Computed values

Formula  Space group  System  Method  Remark  Result  measured
Ta2Si  I4/mcm  +1% biaxial strain in the (100) plane  LDA  -  c lattice constant 5.059 Å; density 13.79 g/cm3; nearest-neighbor distance averaged over all atoms 2.581 Å; shortest bond length from Si to its first coordination sphere 2.529 Å; maximum first-shell Si–neighbour separation r$_{max}$ 2.610 Å; perpendicular strain ε$_⊥$ along the (100) normal -0.971 %  unstrained Ta2Si (C16, I4/mcm): density = 13.5 g/cm³ (calculated from lattice constants); unstrained Ta2Si (tetragonal, I4/mcm): c = 5.039 Å
Sr3HfTi2O9  P4/mmm  -0.5% biaxial strain in the (100) plane  r2SCAN  -  c lattice constant 11.83 Å; density 6.005 g/cm3; nearest-neighbor distance averaged over all atoms 2.121 Å; shortest bond length from Hf to its first coordination sphere 1.987 Å; maximum first-shell Hf–neighbour separation r$_{max}$ 2.070 Å; perpendicular strain ε$_⊥$ along the (100) normal 0.270 %  -
TaSi$_3$C$_4$  #156  under uniaxial strain of -0.8% in the [11$\bar{2}$0] direction  PBEsol  -  c lattice constant 21.16 Å; density 5.807 g/cm3; nearest-neighbor distance averaged over all atoms 1.924 Å; shortest bond length from Si to its first coordination sphere 1.889 Å; maximum first-shell Si–neighbour separation r$_{max}$ 1.918 Å; mean ε$_{trans}$ 0.153 %  -
MgCdTi2O6  R3  -1.2% uniaxial strain along [1-100]  PBE  -  c lattice constant 14.48 Å; density 4.838 g/cm3; nearest-neighbor distance averaged over all atoms 1.937 Å; shortest bond length from Cd to its first coordination sphere 2.217 Å; maximum first-shell Cd–neighbour separation r$_{max}$ 2.447 Å; mean ε$_{trans}$ 0.394 %  -
LaSiGeTaO$_8$  #119  +0.75% biaxial strain parallel to (100)  PBEsol  -  c lattice constant 6.178 Å; density 6.083 g/cm3; nearest-neighbor distance averaged over all atoms 1.805 Å; shortest bond length from O to its first coordination sphere 1.675 Å; maximum first-shell O–neighbour separation r$_{max}$ 1.774 Å; perpendicular strain ε$_⊥$ along the (100) normal -0.418 %  -
SnRuBa$_2$O$_6$  #123  under uniaxial strain of +2% in the [100] direction  PBE  -  c lattice constant 4.075 Å; density 6.950 g/cm3; nearest-neighbor distance averaged over all atoms 2.215 Å; shortest bond length from O to its first coordination sphere 2.037 Å; maximum first-shell O–neighbour separation r$_{max}$ 2.113 Å; mean ε$_{trans}$ -0.447 %  -
Al$_2$AsP  #160  +0.5% biaxial strain parallel to (11$\bar{2}$0)  PBEsol  -  c lattice constant 38.82 Å; density 3.043 g/cm3; nearest-neighbor distance averaged over all atoms 2.403 Å; shortest bond length from P to its first coordination sphere 2.378 Å; maximum first-shell P–neighbour separation r$_{max}$ 2.406 Å; perpendicular strain ε$_⊥$ along the (11$\bar{2}$0) normal -0.317 %  -
wurtzite InSb  P63mc  +1.6% uniaxial strain along [1-100]  PBE  -  c lattice constant 7.651 Å; density 5.404 g/cm3; nearest-neighbor distance averaged over all atoms 2.864 Å; shortest bond length from Sb to its first coordination sphere 2.864 Å; maximum first-shell Sb–neighbour separation r$_{max}$ 2.877 Å; mean ε$_{trans}$ -0.416 %  InSb (P63mc): a = 4.571, c = 7.522 Å (nanostructure, X-ray diffraction); unstrained InSb (cubic, F-43m): density = 5.78 g/cm³
NbNaS$_2$  #194  +3% biaxial strain parallel to (10$\bar{1}$0)  PBE  -  c lattice constant 14.69 Å; density 3.959 g/cm3; nearest-neighbor distance averaged over all atoms 2.603 Å; shortest bond length from S to its first coordination sphere 2.506 Å; maximum first-shell S–neighbour separation r$_{max}$ 2.540 Å; perpendicular strain ε$_⊥$ along the (10$\bar{1}$0) normal -1.435 %  unstrained NbNaS2 (P63/mmc): a = 3.366, c = 14.52 Å (diffraction)
tungsten phosphide (WP)  #109  under uniaxial strain of +3% in the [100] direction  PBEsol  -  c lattice constant 10.98 Å; density 12.35 g/cm3; nearest-neighbor distance averaged over all atoms 2.459 Å; shortest bond length from W to its first coordination sphere 2.457 Å; maximum first-shell W–neighbour separation r$_{max}$ 2.470 Å; mean ε$_{trans}$ -1.002 %  unstrained WP (MnP-type, Pnma): density = 12.3 g/cm³
Ca$_4$KAsO$_3$  #187  -1% biaxial strain parallel to (10$\bar{1}$0)  PBE  -  c lattice constant 4.576 Å; density 2.457 g/cm3; nearest-neighbor distance averaged over all atoms 2.378 Å; shortest bond length from As to its first coordination sphere 3.021 Å; maximum first-shell As–neighbour separation r$_{max}$ 3.022 Å; perpendicular strain ε$_⊥$ along the (10$\bar{1}$0) normal 0.748 %  -
HfZrGeSiO8  I-4  +1.5% uniaxial strain along [100]  PBE  -  c lattice constant 10.57 Å; density 6.647 g/cm3; nearest-neighbor distance averaged over all atoms 1.803 Å; shortest bond length from Zr to its first coordination sphere 2.192 Å; maximum first-shell Zr–neighbour separation r$_{max}$ 2.257 Å; mean ε$_{trans}$ -0.480 %  -
Mo$_2$W$_3$N$_5$  #187  under uniaxial strain of +1.6% in the [11$\bar{2}$0] direction  PBEsol  -  c lattice constant 14.26 Å; density 13.35 g/cm3; nearest-neighbor distance averaged over all atoms 2.160 Å; shortest bond length from N to its first coordination sphere 2.144 Å; maximum first-shell N–neighbour separation r$_{max}$ 2.221 Å; mean ε$_{trans}$ -0.377 %  -
calcite-type indium borate  #167  -4.5% biaxial strain parallel to (10$\bar{1}$0)  r2SCAN  -  c lattice constant 14.81 Å; density 5.771 g/cm3; nearest-neighbor distance averaged over all atoms 1.516 Å; shortest bond length from O to its first coordination sphere 1.364 Å; maximum first-shell O–neighbour separation r$_{max}$ 1.374 Å; perpendicular strain ε$_⊥$ along the (10$\bar{1}$0) normal 4.019 %  unstrained InBO3 (R-3c): a = 4.822, c = 15.438 Å (296 K, diffraction)
GaInSc$_2$O$_6$  #146  -2% biaxial strain parallel to (11$\bar{2}$0)  PBEsol  -  c lattice constant 13.70 Å; density 5.566 g/cm3; nearest-neighbor distance averaged over all atoms 2.000 Å; shortest bond length from O to its first coordination sphere 1.937 Å; maximum first-shell O–neighbour separation r$_{max}$ 2.291 Å; perpendicular strain ε$_⊥$ along the (11$\bar{2}$0) normal 1.782 %  -
PZT 50/50 (Pb$_2$ZrTiO$_6$)  #107  -2% biaxial strain parallel to (100)  PBEsol  -  c lattice constant 8.132 Å; density 8.295 g/cm3; nearest-neighbor distance averaged over all atoms 2.053 Å; shortest bond length from Ti to its first coordination sphere 1.838 Å; maximum first-shell Ti–neighbour separation r$_{max}$ 2.097 Å; perpendicular strain ε$_⊥$ along the (100) normal 1.535 %  -
CdPbTe$_2$  #166  +1% biaxial strain parallel to (11$\bar{2}$0)  PBEsol  -  c lattice constant 21.65 Å; density 7.913 g/cm3; nearest-neighbor distance averaged over all atoms 3.055 Å; shortest bond length from Te to its first coordination sphere 3.004 Å; maximum first-shell Te–neighbour separation r$_{max}$ 3.222 Å; perpendicular strain ε$_⊥$ along the (11$\bar{2}$0) normal -0.957 %  -
Zr2PtNiSn2  R3m  +3% uniaxial strain along [1-100]  PBE  -  c lattice constant 21.63 Å; density 8.874 g/cm3; nearest-neighbor distance averaged over all atoms 2.678 Å; shortest bond length from Ni to its first coordination sphere 2.638 Å; maximum first-shell Ni–neighbour separation r$_{max}$ 2.784 Å; mean ε$_{trans}$ -0.798 %  -
HfSiC$_2$  #160  -  PBEsol  doubtful  c lattice constant 16.68 Å  -
GaInCu$_2$O$_4$  #164  +1.6% biaxial strain parallel to (10$\bar{1}$0)  PBE  -  c lattice constant 11.83 Å; density 5.995 g/cm3; nearest-neighbor distance averaged over all atoms 1.937 Å; shortest bond length from O to its first coordination sphere 1.879 Å; maximum first-shell O–neighbour separation r$_{max}$ 2.106 Å; perpendicular strain ε$_⊥$ along the (10$\bar{1}$0) normal -1.554 %  -
SnGeCO  #156  -  PBE+D3(BJ)  doubtful  c lattice constant 6.509 Å; mean bond length between the Sn site and its 3 nearest neighbours 2.335 Å  -
AlB$_5$N$_6$  #189  -  rVV10  doubtful  c lattice constant 6.556 Å  -
Sn5Si7  P3m1  +0.8% biaxial strain in the (10-10) plane  PBE  -  c lattice constant 20.97 Å; density 4.091 g/cm3; nearest-neighbor distance averaged over all atoms 2.511 Å; shortest bond length from Sn to its first coordination sphere 2.593 Å; maximum first-shell Sn–neighbour separation r$_{max}$ 2.885 Å; perpendicular strain ε$_⊥$ along the (10$\bar{1}$0) normal -0.771 %  -
SiGe$_2$C  #115  under uniaxial strain of +0.5% in the [100] direction  PBEsol  -  c lattice constant 5.152 Å; density 4.678 g/cm3; nearest-neighbor distance averaged over all atoms 2.147 Å; shortest bond length from Ge to its first coordination sphere 2.085 Å; maximum first-shell Ge–neighbour separation r$_{max}$ 2.331 Å; mean ε$_{trans}$ -0.123 %  -
SiGe  #194  under uniaxial strain of -1.2% in the [11$\bar{2}$0] direction  PBEsol  -  c lattice constant 12.86 Å; density 3.935 g/cm3; nearest-neighbor distance averaged over all atoms 2.368 Å; shortest bond length from Ge to its first coordination sphere 2.393 Å; maximum first-shell Ge–neighbour separation r$_{max}$ 2.473 Å; mean ε$_{trans}$ 0.245 %  -
NaGa4  I4/mmm  -1.2% biaxial strain in the (001) plane  PBEsol  doubtful  c lattice constant 11.31 Å; nearest-neighbor distance averaged over all atoms 2.677 Å; maximum first-shell Na–neighbour separation r$_{max}$ 3.507 Å  unstrained NaGa4 (I4/mmm): a = 4.23, c = 11.272 Å (diffraction)
SnPbSe$_2$  #166  under uniaxial strain of +2.4% in the [11$\bar{2}$0] direction  r2SCAN  -  c lattice constant 20.95 Å; density 7.013 g/cm3; nearest-neighbor distance averaged over all atoms 3.030 Å; shortest bond length from Sn to its first coordination sphere 3.014 Å; maximum first-shell Sn–neighbour separation r$_{max}$ 3.037 Å; mean ε$_{trans}$ -0.729 %  -
PtRu$_9$  #187  -1.5% biaxial strain parallel to (10$\bar{1}$0)  r2SCAN  -  c lattice constant 21.17 Å; density 13.67 g/cm3; nearest-neighbor distance averaged over all atoms 2.600 Å; shortest bond length from Ru to its first coordination sphere 2.569 Å; maximum first-shell Ru–neighbour separation r$_{max}$ 2.737 Å; perpendicular strain ε$_⊥$ along the (10$\bar{1}$0) normal 1.085 %  -
Co$_6$HfGe$_3$Si$_3$  #187  under uniaxial strain of +1.5% in the [11$\bar{2}$0] direction  PBEsol  -  c lattice constant 7.607 Å; density 8.606 g/cm3; nearest-neighbor distance averaged over all atoms 2.388 Å; shortest bond length from Co to its first coordination sphere 2.346 Å; maximum first-shell Co–neighbour separation r$_{max}$ 2.593 Å; mean ε$_{trans}$ -0.315 %  -
TiHfPb$_2$O$_6$  #160  -  PBEsol  doubtful  c lattice constant 14.12 Å; mean bond length between the Hf site and its 6 nearest neighbours 2.086 Å  -
ZnMg$_6$O$_7$  #166  +0.5% biaxial strain parallel to (11$\bar{2}$0)  PBE  -  c lattice constant 51.89 Å; density 3.935 g/cm3; nearest-neighbor distance averaged over all atoms 2.128 Å; shortest bond length from O to its first coordination sphere 2.114 Å; maximum first-shell O–neighbour separation r$_{max}$ 2.175 Å; perpendicular strain ε$_⊥$ along the (11$\bar{2}$0) normal -0.230 %  -
Zn$_2$MgO$_3$  #186  +3% biaxial strain parallel to (10$\bar{1}$0)  PBE  -  c lattice constant 16.20 Å; density 4.428 g/cm3; nearest-neighbor distance averaged over all atoms 2.012 Å; shortest bond length from Mg to its first coordination sphere 1.995 Å; maximum first-shell Mg–neighbour separation r$_{max}$ 2.030 Å; perpendicular strain ε$_⊥$ along the (10$\bar{1}$0) normal -2.938 %  -